According to r²SCAN, AgSi23O48 in P1 has a formation energy of -2.84 eV per atom.
At the r²SCAN level, Zr30(CN2)N34 in Cm (no spin) shows a formation energy of -1.74 eV per atom.
According to HSE06, InGa2N3 in Cmc21 has a formation energy of -0.34 eV per atom.
According to r²SCAN, HfTi3C4 in Cmmm has a formation energy of -0.96 eV per atom.
At the r2SCAN+U level, InV3O9 in C2/c shows a formation energy of -2.25 eV per atom.
According to r2SCANh, YScSe2 in R-3m has a formation energy of -1.91 eV per atom.
At the PBE0 level, SrTeO4 in Pbcn shows a formation energy of -1.83 eV per atom.
According to HSE06, MgCN2 in R-3m has a formation energy of -0.63 eV per atom. In the lab, MgCN2 (R-3m) shows a formation enthalpy of -61 kcal/mol (298 K).
According to r²SCAN, BaAlBO4 in C2 has a formation energy of -3.04 eV per atom.
At the r²SCAN level, TiBi2 in I4/mcm shows a formation energy of -0.16 eV per atom.
At the r2SCAN+rVV10 level, Ag3Hg2Ga3Te8 in P-4 shows a formation energy of -0.26 eV per atom.
At the r2SCAN+U level, Sr4Mg3BeCo4(PO4)8 in P1 shows a formation energy of -2.72 eV per atom.
At the r2SCAN+rVV10 level, monoclinic Ga2S3 in Cc shows a formation energy of -0.82 eV per atom. As measured, it has a formation enthalpy of -122.8 kcal/mol (298 K).
According to HSE06, Cu2ZnO4 in I41/amd has a formation energy of -0.70 eV per atom.
At the r²SCAN level, K2NiF4-type Ba2ZrO4 shows a formation energy of -3.38 eV per atom.
At the HSE06 level, ScNb3O9 in P21/m shows a formation energy of -2.87 eV per atom.
At the r²SCAN level, K2U2O7 in P21/c shows a formation energy of -3.08 eV per atom. When K2U2O7 (R-3m) is measured, the formation enthalpy is -3250.5 kJ/mol (298.15 K, solution calorimetry).
According to r²SCAN, Co9Ge4B2 in I-42m has a formation energy of -0.11 eV per atom.
At the r²SCAN level, AgCuZnSiTe4 in I-4 shows a formation energy of -0.24 eV per atom.
According to r²SCAN, MoPt2-type VPt2 in Immm has a formation energy of -0.61 eV per atom. Experimentally, it has a formation enthalpy of -111.6 kJ/mol (direct synthesis calorimetry at 1473 K).
According to r2SCANh, Pr2PdO4 in Cmce has a formation energy of -2.77 eV per atom.
At the r2SCAN+rVV10 level, (H3O)4RhHfF12 in P-1 shows a formation energy of -1.88 eV per atom.
At the r²SCAN level, V2Fe3Ge in P63/mmc shows a formation energy of -0.10 eV per atom.
At the r2SCAN+rVV10 level, Li2CaTiO4 in I-42m shows a formation energy of -2.97 eV per atom.